{"formula": "ScInGe2O7", "sg": "C2", "xc": "GGA-PBEsol", "calculated band gap [eV]": 2.69}
{"formula": "zinc-blende SiGe(110) surface", "sg": "F-43m", "case": "7.9 Å film, hydrogen-capped", "xc": "GGA-PBEsol", "calculated band gap [eV]": 1.14, "expt.": "Si0.5Ge0.5 (alloy, amorphous): optical gap = 1.43 eV (film, hydrogenated a-Si,Ge:H, about 50 at.% Ge, magnetron sputtered, Tauc plot)"}
{"formula": "Sn4TeS3Se4", "sg": "P3m1", "case": "ultrathin sheet, 1 layer", "xc": "PBE+D3(BJ)", "calculated band gap [eV]": 0.69}
{"formula": "hexagonal cesium cadmium tribromide(10-10) surface", "case": "19.8 Å film", "xc": "r2SCAN+D4", "calculated band gap [eV]": 3.66, "expt.": "bulk CsCdBr3 (P63/mmc): optical gap = 4.1 eV (experimental value quoted from earlier work)"}
{"formula": "SnGeO4", "sg": "Pmn21", "case": "(100) surface, 9.3 Å film", "xc": "HSE", "calculated band gap [eV]": 1.88}
{"formula": "Sn2AsBr", "sg": "Pmn21", "xc": "HSE06@PBE", "calculated band gap [eV]": 0.60}
{"formula": "BaNa2S2", "sg": "P-3m1", "case": "(11-20) surface, 11.4 Å film", "xc": "GGA-PBEsol", "calculated band gap [eV]": 2.35}
{"formula": "GaBAs2", "sg": "R3m", "xc": "HSE06@PBE", "calculated band gap [eV]": 0.84}
{"formula": "tungsten molybdenum telluride (WMoTe4)", "sg": "Cm", "xc": "PBE+D3(BJ)", "calculated band gap [eV]": 0.71}
{"formula": "cuprite-type argentous oxide(111) surface", "case": "8.1 Å film", "xc": "GGA-PBEsol", "calculated band gap [eV]": 0.57, "expt.": "bulk Ag2O (Pn-3m): band gap = 1.2 eV (300 K)"}
{"formula": "Ti-Pt compound TiPt3", "case": "thin film exposing the (111) face, about 9 Å thick, with Ni for the outermost Pt", "xc": "rVV10", "calculated band gap [eV]": 0.00}
{"formula": "rutile germanium oxide", "xc": "PBE0@PBE", "calculated band gap [eV]": 4.18, "expt.": "band gap = 4.68 eV (rutile, 10 K, optical absorption)"}
{"formula": "hafnium(IV) sulfide (HfS2)", "case": "ultrathin sheet", "xc": "HSEsol", "calculated band gap [eV]": 1.92}
{"formula": "high quartz (silicon(IV) oxide)", "xc": "GGA-PBEsol", "calculated band gap [eV]": 5.64, "expt.": "SiO2 (phase not stated): band gap = 9.0 eV (300 K)"}
{"formula": "Pb4HfZrSn2O12", "sg": "Amm2", "xc": "HSE06@PBE", "calculated band gap [eV]": 3.45}
{"formula": "WMoSSe3", "sg": "Cm", "xc": "r2SCAN+rVV10", "calculated band gap [eV]": 0.86}
{"formula": "Cr2SeTe", "sg": "P4mm", "case": "sheet, 1 layer", "xc": "rev-vdW-DF2", "calculated band gap [eV]": 0.00}
{"formula": "AuCuSn2", "sg": "P-3m1", "xc": "GGA-PBE", "calculated band gap [eV]": 0.00}
{"formula": "AgO4I", "sg": "I-42m", "case": "(100) surface, 10.4 Å film", "xc": "r²SCAN", "calculated band gap [eV]": 0.63, "expt.": "bulk AgO4I (I41/a): band gap = 1.69 eV (direct)"}
{"formula": "Mg2Cd2Te3Se", "sg": "C2", "xc": "HSE", "calculated band gap [eV]": 2.29}
{"formula": "Si3Ge2C3(110) surface", "sg": "Fmm2", "case": "11.9 Å film", "xc": "GGA-PBEsol", "calculated band gap [eV]": 0.00}
{"formula": "magnesium cadmium telluride (MgCdTe2)", "sg": "P3m1", "case": "(11-20) surface, 9.1 Å film", "xc": "GLLB-SC", "calculated band gap [eV]": 3.57}
{"formula": "trigonal potassium germanium fluoride(10-10) surface", "case": "19.5 Å film", "xc": "HSE06@PBE", "calculated band gap [eV]": 8.34}
{"formula": "Sc2Sb2Se3Te3", "sg": "Pm", "xc": "r2SCAN0", "calculated band gap [eV]": 1.49}
{"formula": "HfPtSSe3", "sg": "Pm", "xc": "HSEsol", "calculated band gap [eV]": 0.37}
{"formula": "CuO", "sg": "P42/mmc", "case": "(101) surface, 7.5 Å film", "xc": "DFT-LDA", "calculated band gap [eV]": 0.00}
{"formula": "zinc-blende cadmium(II) sulfide(110) surface", "sg": "F-43m", "case": "14.4 Å film", "xc": "WC", "calculated band gap [eV]": 1.42, "expt.": "bulk CdS (sphalerite, F-43m): band gap = 2.4 eV"}
{"formula": "gold (Au)", "case": "(111) surface, 21.2 Å film", "xc": "WC", "calculated band gap [eV]": 0.00, "expt.": "bulk Au (Fm-3m): band gap = 0 eV (a metal, no gap)"}
{"formula": "Cs4LiAgV2O8", "sg": "Cm", "xc": "PBE0", "calculated band gap [eV]": 5.39}
{"formula": "Ga2AlP3", "sg": "I-4m2", "xc": "PBE0", "calculated band gap [eV]": 2.96}
{"formula": "CuSb4AlTe8", "sg": "C2/m", "xc": "rev-vdW-DF2", "calculated band gap [eV]": 0.00}
{"formula": "PdTeSe", "sg": "P213", "xc": "r2SCAN+rVV10", "calculated band gap [eV]": 0.00}